DFT results

[SCAN] trigonal MoWSi2C4 in P3m1 (remark: doubtful: it includes the strain energy of another functional's geometry): ΔEf = 0.19 eV/atom
[DFT-HSE06] rhombohedral potassium sodium yttrium chloride (K2NaYCl6) in R-3: threshold energy for strong absorption (10 per micrometer) = 6.939 eV, 589 nm reflectivity = 5.617 %, real part of the complex refractive index at 589 nm = 1.621, k at 589 nm = 0.000, real part of the complex refractive index at 193 nm = 2.001, k at 193 nm = 0.000
[SG4] trigonal H8TiN2F6 in P-3m1 (remark: doubtful): harmonic mean of the directional hole effective masses = 5.447 m_0
[rev-vdW-DF2] trigonal potassium platinum fluoride (K2PtF6) in P-3m1: volume = 15.0 A^3/atom [expt.: volume 14.81 Å³/atom (diffraction)]